Compound; Symmetry; Case; Theory; Result; observed
GaAl2P2As; P3m1; Zn substituting for Al (next to 3 As and 1 P), 1 in 8; GGA-PBEsol; "lattice constant a 3.885 Å; lattice constant c 9.659 Å; mean distance from the doped site to its 4 nearest neighbours 2.399 Å; change in volume per atom -0.465 %"; -
AlBN₂; Cm, monoclinic; -; GGA-PBE; "lattice constant a 5.705 Å; lattice constant b 2.723 Å; lattice constant c 4.849 Å; density 2.987 g/cm³; mean distance to the nearest neighbour 1.593 Å; β of the conventional cell 103.7 °"; -
VSi3C4; P3m1; -; GGA-PBEsol; "lattice constant a 3.093 Å; lattice constant c 10.28 Å"; -
C₅NbTa₄; R3̄m, rhombohedral; -; DFT-LDA; "lattice constant a 3.123 Å; lattice constant c 38.24 Å"; -
Al₂AsP; R3m, rhombohedral; substitutional sulfur impurity at the arsenic site (SAs), substituted fraction x = 1/7; GGA-PBE; "lattice constant a 3.949 Å; lattice constant c 19.44 Å; mean distance from the doped site to its 4 nearest neighbours 2.448 Å; change in volume per atom -1.523 %"; -
S₇SeSn₃Ti; P3m1, trigonal; substitutional bismuth impurity at the tin site (BiSn) (site 3 of 3), substituted fraction x = 1/9; PBE+D3(BJ); "lattice constant a 3.635 Å; lattice constant c 23.28 Å; mean distance from the doped site to its 6 nearest neighbours 2.711 Å; change in volume per atom 0.762 %"; -
MoNbS₄; Cm, monoclinic; substitutional phosphorus impurity at the sulfur site (PS) (site 3 of 4), substituted fraction x = 1/24; r²SCAN+D3(BJ); "lattice constant a 12.09 Å; lattice constant b 3.264 Å; lattice constant c 5.666 Å; mean distance from the doped site to its 3 nearest neighbours 2.423 Å; change in volume per atom -0.330 %"; -
CdSe₂Zn; R3m, rhombohedral; -; DFT-LDA; "lattice constant a 4.082 Å; lattice constant c 20.21 Å; density 5.735 g/cm³; mean distance to the nearest neighbour 2.461 Å; shortest distance between two atoms 2.405 Å"; -
Cd₂SSe; P3m1, trigonal; -; GGA-PBEsol; "lattice constant a 4.215 Å; lattice constant c 6.883 Å; density 5.265 g/cm³; mean distance to the nearest neighbour 2.554 Å; shortest distance between two atoms 2.527 Å"; -
GeBiSbTe4; -; sheet; GGA-PBEsol; "lattice constant a 4.227 Å; height between the outermost atoms 11.03 Å"; -
Au2Bi; Fd-3m; -; GGA-PBEsol; lattice constant a 7.940 Å; a = 7.958 Å (maldonite)
β-Si₂Sr; I4₁/amd, tetragonal; -; GGA-PBE; "lattice constant a 4.461 Å; lattice constant c 13.82 Å; density 3.471 g/cm³; mean distance to the nearest neighbour 2.623 Å; shortest distance between two atoms 2.336 Å"; a = 4.429, c = 13.842 Å (diffraction), density = 3.51 g/cm³ (α-ThSi2 type, high-pressure high-temperature synthesised form, X-ray diffraction)
CMo₃P₂; R32, rhombohedral; substitutional oxygen impurity at the carbon site (OC), substituted fraction x = 1/4; GGA-PBEsol; "lattice constant a 5.398 Å; lattice constant c 9.200 Å; mean distance from the doped site to its 6 nearest neighbours 2.370 Å; change in volume per atom 0.509 %"; -
wurtzite AlN; -; substitutional carbon impurity at the nitrogen site (CN), substituted fraction x = 1/18; DFT-LDA; "lattice constant a 3.114 Å; lattice constant c 4.938 Å; mean distance from the doped site to its 4 nearest neighbours 1.942 Å; change in volume per atom 0.970 %"; -
InGaAsSb; Pmm2; under -1.5% of biaxial strain in the (001) plane ({001} on the underlying tetragonal axes); GGA-PBEsol; "lattice constant a 4.226 Å; lattice constant b 4.260 Å; lattice constant c 6.217 Å"; -
AlInP₂; P4̄m2, tetragonal; -; GGA-PBEsol; "lattice constant a 4.007 Å; lattice constant c 5.667 Å"; -